| formula | functional | average volume per atom [Å^3/atom] | experimental value |
|---|---|---|---|
| wurtzite ZnS | HISS | 19.6 | volume = 19.81 Å³/atom (diffraction) |